First-principles data

According to PET-MAD-S 1.6 (machine-learned potential), PdTe2 in P-3m1 (at 1 GPa) has a V/N of 24.8 Å³/atom. In the lab, PdTe2 (P-3m1) at ambient pressure shows a volume of 23.90 Å³/atom (113 K, diffraction).
At the GGA-PBE level, L12 AgPt3 shows a V/N of 16.0 Å³/atom. Experimentally, AgPt3 (Pm-3m) has a volume of 14.83 Å³/atom (diffraction).